* B3NaSi (space group R-3m): r2SCAN rigidity modulus 74 GPa, Young's modulus 182 GPa
* Be2Fe2Si (space group I4/mmm), spin-paired calculation: r2SCAN rigidity modulus 121 GPa, Young's modulus 306 GPa
* CuRh2 (space group P-3m1): PBE rigidity modulus 101 GPa, Young's modulus 262 GPa
* F6Li2RbY (space group P4/mmm): r2SCAN rigidity modulus 46 GPa, Young's modulus 116 GPa
* CuLiSn2Y2 (space group P3m1): r2SCAN rigidity modulus 51.5 GPa, Young's modulus 124 GPa
* AlGe3KO8 (space group P-3m1): r2SCAN+rVV10 rigidity modulus 37.1 GPa, Young's modulus 94.3 GPa
* Te4Ti5 (space group I4/m): r2SCAN+rVV10 rigidity modulus 27 GPa, Young's modulus 70 GPa
* AlB2-type zirconium diboride (space group P6/mmm): r2SCAN rigidity modulus 238 GPa, Young's modulus 538 GPa [experiment: shear modulus = 231.7 GPa (single crystal, 300 K, rectangular parallelepiped resonance), Young's modulus = 500 GPa (ceramic, 298 K, hot-pressed, transverse direction, some anisotropy, pulse-echo)]
* Cr3P (space group Pm-3n): PBE rigidity modulus 143 GPa, Young's modulus 363 GPa
* Al2S5Zn2 (space group R-3m): r2SCAN+rVV10 rigidity modulus 26.1 GPa, Young's modulus 66.2 GPa
* Sb2C6AsF9 (space group Pm): r2SCAN+rVV10 rigidity modulus 31 GPa, Young's modulus 76 GPa
* As2CsIn3Te2 (space group I-4m2): r2SCAN+rVV10 rigidity modulus 19 GPa, Young's modulus 47 GPa
* Cs2In3 (space group I4/mmm): r2SCAN rigidity modulus 12 GPa, Young's modulus 30 GPa
* Cr2H2Zr (space group I-4), spin-paired calculation: PBE rigidity modulus 50 GPa, Young's modulus 138 GPa
* Ba2TaCu3P4 (space group P42/nnm): r2SCAN rigidity modulus 39 GPa, Young's modulus 99 GPa
* CCl2NNd3 (space group Cm): r2SCAN+rVV10 rigidity modulus 24.5 GPa, Young's modulus 62.5 GPa